Compound & Space group & System & Method & Remark & Result & observed \\
\hline
ReSSe$_5$W$_2$ & Cm & - & r2SCAN+D3(BJ) & - & cell length a 5.678 angstrom; unit cell dimension b 9.767 angstrom; c 6.723 angstrom; ρ 9.072 g/cm^3; mean NN distance 2.461 angstrom; β (conventional cell) 105.6 deg & - \\
C$_{14}$H$_{24}$Ge$_2$ & C2/m & at 2 GPa & HSE06+D3 & - & cell length a 13.45 angstrom; unit cell dimension b 10.19 angstrom; c 5.381 angstrom; ρ 1.596 g/cm^3; mean NN distance 1.133 angstrom; shortest H–X distance (X in the first shell) 1.080 angstrom & - \\
Li2O & P42/mnm & - & r2SCAN & - & cell length a 4.277 angstrom; c 3.070 angstrom; ρ 1.767 g/cm^3; mean NN distance 1.889 angstrom & Li2O (Fm-3m): density 2010 kg/m³ (298 K, theoretical density) \\
Ca$_2$O$_4$V & I$\bar{4}$2d & spins ferromagnetic & r2SCAN & - & cell length a 7.770 angstrom; c 6.958 angstrom; ρ 3.085 g/cm^3; mean NN distance 1.942 angstrom & - \\
Cs$_2$HgRb$_2$Sb$_2$ & R$\bar{3}$m & - & HSE06 & - & cell length a 6.403 angstrom; c 31.68 angstrom; ρ 3.900 g/cm^3; mean NN distance 3.354 angstrom; shortest Sb–X distance (X in the first shell) 2.671 angstrom; maximum first-shell Sb–neighbour separation r$_{max}$ 2.671 angstrom & - \\
AlLu$_3$Ru$_2$ & P4/mmm & - & r2SCAN & - & cell length a 3.382 angstrom; c 10.22 angstrom; ρ 10.71 g/cm^3; mean NN distance 2.887 angstrom; shortest Ru–X distance (X in the first shell) 2.835 angstrom; maximum first-shell Ru–neighbour separation r$_{max}$ 2.929 angstrom & - \\
NpRh2Ge2 & I4/mmm & +1.5% biaxial strain in the (110) plane & PBEsol & - & cell length a 4.062 angstrom; c 10.58 angstrom; ρ 11.19 g/cm^3; mean NN distance 2.580 angstrom; shortest Np–X distance (X in the first shell) 3.115 angstrom; maximum first-shell Np–neighbour separation r$_{max}$ 3.335 angstrom & - \\
Ni3PO7 & R3m & - & r2SCAN & not the ground state; doubtful & cell length a 7.825 angstrom; c 6.503 angstrom; ρ 4.609 g/cm^3; mean NN distance 1.668 angstrom & - \\
rock-salt scandium nitride & Fm$\bar{3}$m & - & r2SCAN & - & cell length a 4.510 angstrom; ρ 4.270 g/cm^3; mean NN distance 2.255 angstrom; shortest N–X distance (X in the first shell) 2.255 angstrom; maximum first-shell N–neighbour separation r$_{max}$ 2.255 angstrom & a = 4.498 Å (powder X-ray diffraction), density 4.34 g/cm³ (NaCl type, 298 K) \\
La2VNiO6 & R-3 & - & r2SCAN & not the ground state & cell length a 5.570 angstrom; c 13.16 angstrom; ρ 6.809 g/cm^3; mean NN distance 2.037 angstrom; shortest La–X distance (X in the first shell) 2.412 angstrom; maximum first-shell La–neighbour separation r$_{max}$ 2.412 angstrom & - \\
As$_2$GaIn$_5$Sb$_4$ & Pm & +0.5% uniaxial strain along [010] & r2SCAN & - & cell length a 7.114 angstrom; unit cell dimension b 4.104 angstrom; c 10.62 angstrom; ρ 6.859 g/cm^3; mean NN distance 2.881 angstrom; shortest Sb–X distance (X in the first shell) 2.964 angstrom & - \\
AlMo$_6$Si & P4/mmm & - & r2SCAN & - & cell length a 3.840 angstrom; c 8.208 angstrom; ρ 8.655 g/cm^3; mean NN distance 2.715 angstrom & - \\
CdMgTe$_2$ & Amm2 & - & HSE06 & - & cell length a 4.656 angstrom; unit cell dimension b 9.319 angstrom; c 12.99 angstrom; ρ 4.618 g/cm^3; mean NN distance 2.814 angstrom & - \\
BMg$_2$Pt$_4$ & Cmmm & -2% biaxial strain in the (001) plane & r2SCAN & - & cell length a 4.088 angstrom; unit cell dimension b 11.66 angstrom; c 4.270 angstrom; ρ 13.70 g/cm^3; mean NN distance 2.263 angstrom; shortest Pt–X distance (X in the first shell) 2.044 angstrom & - \\
CaO$_6$RuSr$_2$ & I4/m & -0.8% biaxial strain in the (001) plane & r2SCAN & - & cell length a 5.634 angstrom; c 8.446 angstrom; ρ 5.108 g/cm^3; mean NN distance 2.074 angstrom; shortest Ru–X distance (X in the first shell) 1.889 angstrom; maximum first-shell Ru–neighbour separation r$_{max}$ 1.958 angstrom & - \\
Fe5PtPdNi & Amm2 & - & PBEsol & - & cell length a 3.662 angstrom; unit cell dimension b 7.396 angstrom; c 7.217 angstrom; ρ 10.86 g/cm^3; mean NN distance 2.562 angstrom; shortest Pt–X distance (X in the first shell) 2.557 angstrom & - \\
Hf2RuPdP2 & P-4m2 & - & r2SCAN & - & cell length a 4.186 angstrom; c 6.021 angstrom; ρ 9.862 g/cm^3; mean NN distance 2.552 angstrom & - \\
CoFe$_3$Pt$_2$ & P2/m & - & PBEsol & - & cell length a 4.394 angstrom; unit cell dimension b 2.707 angstrom; c 6.398 angstrom; ρ 13.55 g/cm^3; mean NN distance 2.472 angstrom; β (conventional cell) 96.82 deg & - \\
Cu$_2$STe & R3m & at 4.5 GPa & r2SCAN & - & cell length a 3.674 angstrom; c 60.03 angstrom; ρ 6.106 g/cm^3; mean NN distance 2.285 angstrom; shortest S–X distance (X in the first shell) 2.161 angstrom; maximum first-shell S–neighbour separation r$_{max}$ 2.234 angstrom & - \\
AlFe$_3$Pt$_{12}$ & P4/mmm & +0.75% biaxial strain in the (001) plane & PBEsol & - & cell length a 3.898 angstrom; c 15.24 angstrom; ρ 18.18 g/cm^3; mean NN distance 2.718 angstrom; shortest Fe–X distance (X in the first shell) 2.709 angstrom; maximum first-shell Fe–neighbour separation r$_{max}$ 2.757 angstrom & - \\
MgSn2As2 & Cmc21 & +1% uniaxial strain along [100] & PBEsol & - & cell length a 4.461 angstrom; unit cell dimension b 16.11 angstrom; c 6.658 angstrom; ρ 5.714 g/cm^3; mean NN distance 2.774 angstrom; shortest As–X distance (X in the first shell) 2.692 angstrom & - \\
FeRh$_2$S$_4$ & P$\bar{1}$ & -1% uniaxial strain along [001] & PBEsol & - & cell length a 3.439 angstrom; unit cell dimension b 5.962 angstrom; c 5.938 angstrom; ρ 6.358 g/cm^3; mean NN distance 2.282 angstrom; shortest S–X distance (X in the first shell) 2.267 angstrom & - \\
BrC$_2$CsN$_2$Pd & I4/mmm & at 4 GPa & HSE06 & - & cell length a 7.120 angstrom; c 12.22 angstrom; ρ 3.981 g/cm^3; mean NN distance 1.880 angstrom; shortest C–X distance (X in the first shell) 1.153 angstrom; maximum first-shell C–neighbour separation r$_{max}$ 1.153 angstrom & - \\
VPt3S3Se5 & P3m1 & - & rVV10 & - & cell length a 3.676 angstrom; c 21.42 angstrom; ρ 7.468 g/cm^3; mean NN distance 2.504 angstrom & - \\